Computed values

ErGePt [No. 62] by PBE => formation energy -1.13 eV per atom
CoPRu [No. 129] by r2SCAN => formation energy -0.35 eV per atom
InN3 [No. 166] by r2SCAN => formation energy 0.49 eV per atom
Cs3PdSb [No. 63] by r2SCAN => formation energy -0.36 eV per atom
In2NaO4Rb [No. 10] by r2SCAN => formation energy -1.75 eV per atom
B5MgNb2 [No. 63] by PBE => formation energy -0.54 eV per atom
BrMoS [No. 216] by PBE => formation energy -0.78 eV per atom
Mn2Ti [No. 227] by PBE => formation energy -0.24 eV per atom; vs experiment: Mn2Ti (P63/mmc): formation enthalpy -86.75 kJ/mol (298 K, drop calorimetry)